Calculated properties

| Compound | Symmetry | Case | Functional | Remark | Volume [Å³/atom] | experimental value |
|---|---|---|---|---|---|---|
| Al3BP2As2 | Pmm2 | - | PBE | - | 20 | - |
| MgSn5Se6 | Cmm2 | - | PET-MAD-S 1.6 (machine-learned potential) | - | 28 | - |
| cubic strontium zirconate | Pm-3m | - | PBE | - | 14 | SrZrO3 (Pnma): volume 13.79 Å³/atom (diffraction) |
| C14 YOs2 | P63/mmc | (0001)-plane biaxial strain: -3% | PET-OMAD-S (machine-learned potential) | - | 17 | - |
| ordered CuIn0.5Ga0.5O2 | P-3m1 | +2.4% [1-100] uniaxial strain | MACE-MPA-0 (machine-learned potential) | - | 13 | - |
| Ga4AlAs5 | Cm | - | PET-MAD-S 1.6+D3(BJ) (machine-learned potential) | - | 22 | - |
| NbWS2Te2 | P3m1 | +1.6% [1-100] uniaxial strain | PBE+D3(BJ) | - | 22 | - |
| hexagonal-diamond germanium | P63/mmc | - | GFN1-xTB (tight binding) | - | 24 | Ge (Fd-3m): volume 22.64 Å³/atom (298 K, diffraction) |
| ordered Cd0.2Mg0.8Se | I-4m2 | - | PBE | - | 27 | - |
| Ti3WIrCu5 | Amm2 | under 8 GPa pressure | r2SCAN | - | 13 | - |
| Ba2La2MnO6 | I4/mmm | -1% uniaxial strain along [110] | PBEsol | - | 16 | - |
| ordered In0.5Ga0.5N | P3m1 | - | PBEsol | - | 13 | - |
| CdI2-type hafnium diselenide | - | (0001)-plane biaxial strain: +1% | LDA | - | 24 | - |
| ordered ScAl0.5Ga0.5O3 | R3 | (0001)-plane biaxial strain: -1.2% | PBE | - | 10 | - |
| PbMg5SeTe5 | P3m1 | - | PBE | - | 35 | - |
| Nd2V2O7 | Fd-3m | (001)-plane biaxial strain: +1.5% | PBEsol | - | 12 | - |
| SrNbPS6 | P312 | - | SevenNet-0 (machine-learned potential) | - | 24 | - |
| MoCoSi | F-43m | - | PET-OMat-S (machine-learned potential) | - | 14 | - |
| Sn2N2S | P63/mmc | - | PBE | doubtful | 15 | - |
| SbI3 | P63 | - | PET-OMat-S+D3(BJ) (machine-learned potential) | - | 40 | SbI3 (R-3): volume 42.20 Å³/atom (diffraction) |
| ordered CsPbCl1.5Br1.5 | P-4m2 | (001)-plane biaxial strain: +3% | PET-OMAD-S (machine-learned potential) | - | 40 | - |
| magnesium antimonide | Pn-3m | - | PBEsol | - | 29 | Mg3Sb2 (P-3m1): volume 26.18 Å³/atom (diffraction) |
| WZ aluminum arsenide | - | - | PBE | - | 23 | AlAs (F-43m): volume 22.67 Å³/atom (diffraction) |
| ζ′-Au5Sn | - | -3% [1-100] uniaxial strain | PET-OMat-S (machine-learned potential) | - | 19 | unstrained Au5Sn (R32): volume 17.88 Å³/atom (diffraction) |